Computed values

[optB88-vdW] NaYbP2S6 [P-1]: calculated E_gap = 0.00 eV
[r2SCAN0] tetragonal Na3SbS4: calculated E_gap = 4.24 eV
[PBE0] zinc-blende InSb [F-43m], on the r2SCAN+rVV10 structure: calculated E_gap = 0.90 eV [experimental value: band gap = 0.16 eV]
[PBEsol with its own U and V] jeppeite (K2Ti6O13) [C2/m], on the r2SCAN structure: calculated E_gap = 4.22 eV [experimental value: band gap = 3.5 eV (powder)]
[HSE06] orthorhombic CaSiN2, on the r2SCAN structure: calculated E_gap = 4.75 eV [experimental value: optical gap = 4.5 eV (at an unstated temperature, by diffuse reflectance)]
[HISS] Tl2CeP2S7 [P21/c], on the r2SCAN+rVV10 structure: calculated E_gap = 3.56 eV
[HSE06] InSb2Se4Br [C2/m]: calculated E_gap = 1.66 eV [experimental value: band gap = 1.35 eV (UV-vis diffuse reflectance)]
[PBE0] LiCaAlF6 [P-31c]: calculated E_gap = 10.89 eV [experimental value: band gap = 12.65 eV (Li2ZrF6 type)]
[DD-RSH-CAM with spin-orbit coupling] TlTaS3 [Pnma], on the r2SCAN structure: calculated E_gap = 1.16 eV [experimental value: optical gap = 0.78 eV (at an unstated temperature)]
[revPBE+D3] α-AgGaO2 [R-3m]: calculated E_gap = 0.65 eV [experimental value: band gap = 2.5 eV (3-layer polytype, powder, diffuse reflectance)]
[HSE06, corrected for spin-orbit coupling] AgGaTe2 [I-42d]: calculated E_gap = 0.96 eV [experimental value: band gap = 1.32 eV (chalcopyrite, 300 K)]
[G₀W₀@PBE] cubic Rb2TeBr6, on the r2SCAN+rVV10 structure: calculated E_gap = 3.13 eV [experimental value: optical gap = 2.0 eV (300 K, diffuse reflectance)]
[HSE06+D3] pyrite-type MnTe2 (remark: D3 may have made this false): calculated E_gap = 0.38 eV
[SCAN] barite-type PbSO4: calculated E_gap = 4.56 eV
[r2SCAN0] tetragonal TlInTe2, on the r2SCAN+rVV10 structure: calculated E_gap = 1.74 eV [experimental value: band gap = 0.86 eV (indirect)]
[r2SCAN] BaNd2ZnO5 [I4/mcm] (remark: 4f levels left out): calculated E_gap = 3.50 eV
[QSGW with the vertex] 1T-ZrSe2, on the r2SCAN+rVV10 structure: calculated E_gap = 1.28 eV [experimental value: band gap = 1.1 eV (1T)]
[G₀W₀@r2SCAN, plus r2SCAN's shift by spin-orbit coupling] BiTaO4 [Pnna], on the r2SCAN structure: calculated E_gap = 4.37 eV [experimental value: BiTaO4 (P-1): band gap = 3.06 eV (powder, UV-vis diffuse reflectance)]
[HSEsol] Fe2BP3O12 [P63/m]: calculated E_gap = 4.15 eV
[mBJ] LiNbO3-type LiTaO3, on the r2SCAN structure: calculated E_gap = 5.20 eV [experimental value: band gap = 4.7 eV]
[QSGW with the vertex] defect chalcopyrite HgGa2S4, on the r2SCAN structure: calculated E_gap = 3.12 eV [experimental value: band gap = 2.84 eV (defect chalcopyrite, 298 K)]
[HSE06] double perovskite Sr2CaWO6 [P21/c], on the r2SCAN structure: calculated E_gap = 4.65 eV [experimental value: optical gap = 3.6 eV (at room temperature, from the onset of optical absorption)]
[HSE06] CaZnOS [P63mc]: calculated E_gap = 3.97 eV [experimental value: band gap = 3.7 eV (hexagonal)]
[B3LYP] sulvanite Cu3NbS4 [P-43m]: calculated E_gap = 3.05 eV